First-principles data

Sc2TeSe2 (C2/m) by r2SCAN => energy of formation -1.78 eV/atom
BeAl2SiN4 (I-4) by r2SCAN => energy of formation -1.48 eV/atom
NbAu (P4/nmm) by r2SCAN => energy of formation -0.12 eV/atom
LiCaSb (Pnma) by r2SCAN => energy of formation -1.11 eV/atom
Na3Cu2FeO6 (C2/m) by r2SCAN+U => energy of formation -1.39 eV/atom
ZnIn2SnO6 (R3) by r2SCAN => energy of formation -1.77 eV/atom
CdP2 (Pna21) by r2SCAN => energy of formation -0.20 eV/atom
SrZn(CO3)2 (R-3) by r2SCAN+rVV10 => energy of formation -2.04 eV/atom
Fe12As5 (R32) by r2SCAN => energy of formation 0.00 eV/atom
Ni2Ge3O8 (C2/m) by r2SCAN+U => energy of formation -1.66 eV/atom
Tl2CoF4 (I4/mmm) by r2SCAN => energy of formation -2.07 eV/atom
Be2TeSe (P-4m2) by r2SCAN => energy of formation -0.66 eV/atom
ordered Ba0.75Sr0.25O (Amm2) by r2SCAN => energy of formation -2.78 eV/atom
MnNi4Ga3 (P4/mmm) by r2SCAN => energy of formation -0.36 eV/atom
ZrV3O9 (P21) by r2SCAN+U => energy of formation -2.69 eV/atom
LaCoC2 (Amm2) by r2SCAN => energy of formation -0.28 eV/atom
BaBOF3 (P21/c) by r2SCAN => energy of formation -3.57 eV/atom
Cu2HgSnTe4 (I-42m) by r2SCAN => energy of formation -0.19 eV/atom
Cs2Bi2O5 (P1) by r2SCAN+rVV10 => energy of formation -1.38 eV/atom
LiTcO4·3H2O (P63mc) by r2SCAN+rVV10 => energy of formation -1.37 eV/atom
momoiite (Mn3V2Si3O12) by r2SCAN+U => energy of formation -2.66 eV/atom
ordered ZnGe0.5Si0.5P2 (I-4) by r2SCAN => energy of formation -0.35 eV/atom
Ti5GeSi2 (Cmcm) by r2SCAN => energy of formation -0.79 eV/atom
Ce3Al (P63/mmc) by r2SCAN => energy of formation -0.21 eV/atom; vs observed: formation enthalpy = -110 kJ/mol (give or take 0.02, at 300 K, by direct isoperibol calorimetry)